Calculated properties

## AlPd3 (I4/mcm)
HSEsol+SOC results
volume: 14.2 Å³ per atom

## ordered Sr0.5Ca0.5O (I41/amd)
rigid-ion Morse (force field) results
volume: 15.3 Å³ per atom

## ReFeB2 (Amm2)
DFT-HSE06 results
remark: doubtful
volume: 9.3 Å³ per atom

## Ru3V2 (I4/mmm)
DFT-PBEsol results
volume: 13.3 Å³ per atom

## PtSn (P213)
DFT-HSE06 results
volume: 19.6 Å³ per atom
experimental value: PtSn (P63/mmc): volume = 19.81 Å³/atom (diffraction)

## Au4LaPd2 (I4/mmm)
DFT-r2SCAN results
volume: 19.2 Å³ per atom

## Ag2CdSSe3Sn (Pm)
PET-OMAD-S (machine-learned potential) results
volume: 26.4 Å³ per atom

## Cu2MgS2Se2Ti (Fmm2)
r2SCAN+rVV10 results
volume: 20.9 Å³ per atom

## BeTe2Zn (P-4m2), -0.75% [001] uniaxial strain
DFT-PBEsol results
volume: 24.9 Å³ per atom

## monoclinic SiAs (C2/m), at 3 GPa
rev-vdW-DF2 results
volume: 21.2 Å³ per atom

## Al3GaGd (I4mm)
HSE03 results
volume: 19.7 Å³ per atom

## Cs2MgI2Cl2 (I4/mmm)
r2SCAN+D3(BJ) results
volume: 36.4 Å³ per atom

## MoTaW4 (Pm)
PET-OMAD-S (machine-learned potential) results
volume: 15.9 Å³ per atom

## ScIrCu (Cmcm)
HSEsol+SOC results
volume: 15.6 Å³ per atom

## CoIr3Sb4Te4 (R3)
DFT-PBEsol results
volume: 21.3 Å³ per atom

## LiNbO3 (lithium niobate) (P4mm)
PET-OMAD-S (machine-learned potential) results
volume: 12.5 Å³ per atom
experimental value: LiNbO3 (R3c): volume = 10.63 Å³/atom (293 K, diffraction)

## TiV3CN3 (Pm-3m)
SevenNet-l3i5 (machine-learned potential) results
volume: 8.9 Å³ per atom

## As2Ba2Sr (P-3m1)
DFT-r2SCAN results
volume: 36.6 Å³ per atom

## Al2AsIn4Sb5 (P3m1), (0001)-plane biaxial strain: +1%
DFT-HSE06 results
volume: 32.4 Å³ per atom

## Cd6Se5Te (Cm)
r2SCAN0 results
volume: 29.5 Å³ per atom

## IrNb6Pd (I4/mmm)
r2SCAN+SOC results
volume: 17.1 Å³ per atom

## Hf2Pt2AlSb (I-42d)
DFT-PBEsol results
volume: 20.2 Å³ per atom

## Ge2SSnTe2 (P3m1)
r2SCAN-L results
volume: 27.7 Å³ per atom

## Al3As6Ga2In (P3m1), (0001)-plane biaxial strain: +1.5%
GFN1-xTB (tight binding) results
volume: 23.4 Å³ per atom